crystal  space group  system  theory  remark  volume [Å³/atom]  measured
B2 MgY  Pm-3m  -  rSCAN  -  27.6  volume 27.37 Å³/atom (diffraction)
BaPbHf2O6  Amm2  -  MACE-MPA-0+D3(BJ) (machine-learned potential)  -  14.5  -
SnCdSSe  R3m  -  PET-OMAD-S (machine-learned potential)  -  23.0  -
GeZr3O8  No. 38  -  GGA-PBE  -  11.4  GeZr3O8 (I-42m): volume 10.91 Å³/atom (diffraction)
orthorhombic CaCl2  No. 58  -  GGA-PBEsol  doubtful: the cell may not be fully relaxed  27.6  volume 28.09 Å³/atom (diffraction)
In2GaAlO6  No. 146  uniaxial [11-20] strain of -1.5%  GGA-PBEsol  -  10.6  -
ZrTaC2  No. 123  -  GGA-PBEsol  -  11.7  -
NaLi2MnF6  No. 14  -  PBE+U  -  11.6  -
zinc-blende GaAs  F-43m  -2% biaxial strain in the (001) plane  bond-order (force field)  -  22.2  unstrained GaAs (F-43m): volume 22.59 Å³/atom (diffraction)
RbLiTa2O6  No. 155  -  SevenNet-l3i5 (machine-learned potential)  -  12.8  -
CsRbCl2  No. 164  -  MACE-MPA-0 (machine-learned potential)  -  40.0  -
Ba2AlTaO6  No. 123  -  GGA-PBE  -  13.2  -